Simulation summary

With DFT-r2SCAN, we obtain for hexagonal MnNb₃S₆ (space group P6₃22) a formation energy per atom of -1.32 eV per atom.
Calculations on GdMoC2 (space group Pnma) with DFT-r2SCAN (remark: the magnetic order is undecided) yield a maximum local magnetic moment of 6.91 Bohr magnetons, a saturation magnetization of 0.00 T, a magnitude of the spin polarisation of the Fermi-level density of states of 0.00 % and an energy of the lowest non-ferromagnetic order relative to the ferromagnetic state of -4 meV per magnetic atom.
Calculations on the (100) surface plane of tetragonal BeInAlTe₄ (space group I4̄) with band alignment in G0W0 (on r²SCAN's bands) yield an ionisation energy of the most stable surface (G₀W₀) of 6.81 eV and a G0W0 electron affinity of the most stable surface of 4.69 eV.
Calculations on the (111) surface plane of γ′-Ni₃Al (space group Pm3̄m) with DFT-r2SCAN (remark: on (111), O next to Al and Ni, H to Ni) yield an energy of dissociatively adsorbed H₂O with adjacent fragments, using the r²SCAN functional of -1.12 eV.
Calculations on orthorhombic Zr₄GaN₂ (space group Cmcm) with DFT-r2SCAN yield a V/N of 15.7 Å³/atom.
Calculations on the (001) surface plane of tetragonal Hf₂GeAs₃ (space group P4̄m2) with RPBE yield a N adsorption energy (RPBE) of 0.61 eV.
With DFT-r2SCAN, we obtain for the (001) surface of Bi3VO7 (space group P-1) an E_surf of 0.33 J/m2.
Calculations on La3BiO7 (space group Cmcm) with DFT-HSE06 yield a calculated band-gap energy of 2.72 eV.
With DFT-r2SCAN, we obtain for the (010) surface of CuCd8In15Br32 (space group Cm) an E_surf of 0.15 J/m2.
In experiments on RuSi (P213), the band gap is 0.31 eV (activated resistivity). Calculations on B2 RuSi with DFT-r2SCAN yield a calculated band-gap energy of 0.00 eV.
With DFT-r2SCAN, we obtain for orthorhombic AuZr₂₃N₁₂ (space group Pmm2) (no spin) a formation energy per atom of -1.29 eV per atom.
With DFT-r2SCAN, we obtain for the (01-15) surface of Hf4AuC2N (space group R-3m) an E_surf of 1.88 J/m2.
When Zn2GeO4 (R-3) is measured, the band gap is 4.6 eV (willemite) and the density is 4.823 g/cm³ (R-3). Calculations on willemite-type Zn₂GeO₄ with DFT-HSE06 yield a calculated Eg (direct) of 4.05 eV, a volumetric mass density of 4.72 g/cm^3 and an energy above the convex hull of competing phases of -47 meV per atom.
Calculations on the (110) surface plane of cubic Y₃BBr₃ (space group I4₁32) with DFT-r2SCAN yield an E_surf of 0.53 J/m2.
Calculations on rhombohedral GaRhF₆ (space group R3̄) with DFT-r2SCAN yield a Debye sound velocity of 3.01 km/s, a maximum sound velocity over all directions of 6.02 km/s, a lowest elastic wave velocity along any direction of 2.13 km/s, a polycrystalline acoustic impedance of 23.9 MRayl and a κ_min (Cahill, 300 K) of 1.02 W m⁻¹ K⁻¹.
Calculations on tetragonal Nb₂W₃Mo₄ (space group I4/mmm) with DFT-r2SCAN yield a shear modulus of 115 GPa and an elastic modulus (E) of 302 GPa.
With r²SCAN+rVV10, we obtain for orthorhombic ordered SbTe₀.₅Se₂.₅ (space group Cmcm) a total magnetic moment per atom of 0.00 μB per atom.
Calculations on a Clᵢ center in monoclinic Hf₅ZrN₅ (space group C2/m) with DFT-r2SCAN (remark: with one N atom pushed out of its site, with the framework broken) yield a binding energy Eb of one inserted Cl atom of -1.20 eV.
Calculations on a Hᵢ center in hexagonal NdPdSn (space group P6̄2m) with DFT-r2SCAN (remark: 4f moments left out) yield a binding energy Eb of one inserted H atom of 0.48 eV, a volume change on inserting one H atom of 2.6 Å3 and a change in total magnetic moment of the cell on adding one H atom of 0.00 Bohr magnetons.
Experiment gives Fe2GeO4 (spinel, Fd-3m) a density of 5.55 g/cm³. With r²SCAN+U, we obtain for orthorhombic Fe₂GeO₄ (space group Pnma) a volumetric mass density of 5.06 g/cm^3 and an energy above the convex hull of competing phases of 34 meV per atom.
Calculations on the (103) surface of MgGeAs2 (space group I-42d) with r²SCAN+rVV10 yield an E_surf of 0.86 J/m2.
Calculations on the (33-1) surface of Hg3SeS2 (space group Cc) with DFT-r2SCAN yield an E_surf of 0.23 J/m2.
Calculations on tetragonal LiGaPo₂ (space group I4̄2d) with DFT-r2SCAN yield a shear modulus of 11 GPa and an elastic modulus (E) of 29 GPa.
With DFT-r2SCAN, we obtain for Gd2Ru2O7 (space group Fd-3m) (remark: the magnetic order is undecided) a maximum local magnetic moment of 6.83 Bohr magnetons and a saturation magnetization of 0.00 T.
With r²SCAN+U, we obtain for GaV2O5 (space group P-1) a surface oxygen vacancy formation energy of 2.85 eV.
With r²SCAN+rVV10, we obtain for K6BaBr8 (space group Fm-3m) a total magnetic moment per atom of 0.00 μB per atom.
Calculations on hexagonal RaPt₅ (space group P6/mmm) with DFT-r2SCAN yield a shear modulus of 62 GPa and an elastic modulus (E) of 164 GPa.
With DFT-r2SCAN, we obtain for the (111) surface plane of cubic Co₃Al₃Si₄ (space group Im3̄m) (no spin) an E_surf of 1.62 J/m2.
With DFT-r2SCAN, we obtain for Ti18BC15 (space group C2/m) a formation energy per atom of -0.95 eV per atom.
With DFT-HSE06, we obtain for monoclinic Cu₂CdSnTeSe₃ (space group Cm) a calculated Eg (direct) of 0.57 eV and a calculated electronic band gap Eg with SOC included of 0.47 eV.
With r²SCAN, with faces that a learned potential relaxed and DFT didn't, we obtain for hexagonal ZrO a formation energy of a 5 nm nanoparticle from MLIP-relaxed slabs (no DFT relaxation) of -2.706 eV per atom.
Calculations on triclinic InTi₈Nb₈Sb₇O₄₈ (space group P1) with r²SCANh yield a calculated electronic band gap Eg with SOC included of 2.96 eV, a volumetric mass density of 5.42 g/cm^3 and an energy above the convex hull of competing phases of 29 meV per atom.